Simulation summary

Compound; Space group; System; Theory; Remark; Result; experiment
ZrGeO4; I-4m2, tetragonal; under 6 GPa; PBE0; -; calculated band gap 5.80 eV; -
Au2AgSn2; I4_1/amd, tetragonal; -; PBEsol+D3; doubtful: it includes the strain energy of another functional's geometry; enthalpy of formation 0.01 eV atom⁻¹; -
K2PO3F; Pnma, orthorhombic; under uniaxial strain of -1.2% in the [100] direction; DFT-r2SCAN; -; volume 16.0 Å³ per atom; unstrained K2PO3F (Pnma): volume 16.29 Å³/atom (diffraction)
Sr2RuPbO6; I4/m, tetragonal; -; DFT-PBEsol; -; "density 6.988 g cm⁻³; mean nearest-neighbor separation 2.106 Å; a-axis length 5.697 Å; unit-cell parameter c 8.487 Å; average distance from the Pb site to its 6 nearest neighbors 2.261 Å"; -
vacancy-ordered double perovskite Cs2WCl6; Fm-3m; -; DFT-r2SCAN; -; density of states within about 0.2 eV of the Fermi energy 1.408 states/eV per atom; -
ZrHf2S4Se2; P3m1, trigonal; +1% equibiaxial strain in (0001), other strain components zero; r²SCAN+rVV10; -; orientationally averaged effective hole mass (harmonic average) 0.344 m_e; -
SiC7; P-43m; +0.8% biaxial strain in the (001) plane; DFT-HSE06; -; calculated lowest direct bandgap 3.798 eV; -
In2AlGaO6; P-6m2; -; SevenNet-0 (machine-learned potential); -; enthalpy of formation -2.03 eV atom⁻¹; -
InGaSSe; -; 2D sheet, -1% uniaxial strain along the shortest lattice vector; DFT-PBE; doubtful; electron affinity χ 4.57 eV; -
Bi2SSeTe; P21/m; -; revPBE+D3(BJ); doubtful: it includes the strain energy of another functional's geometry; energy relative to the R3m ordering with 100% unlike pairs 6.517 meV per atom; -
PbZnSSe; P3m1, trigonal; under uniaxial strain of +1.5% in the [0001] direction; DFT (LDA); -; minimum optical phonon frequency ω_min at the Γ point (imaginary modes negative) 13.50 cm^-1; -
beta-CsCl; -; -; DFT-PBEsol; without LO-TO splitting; highest phonon wavenumber at q = 0 (without LO–TO splitting) 98 cm^-1; CsCl (Pm-3m): highest zone-centre phonon 101 cm⁻¹ (film, far-infrared transmission)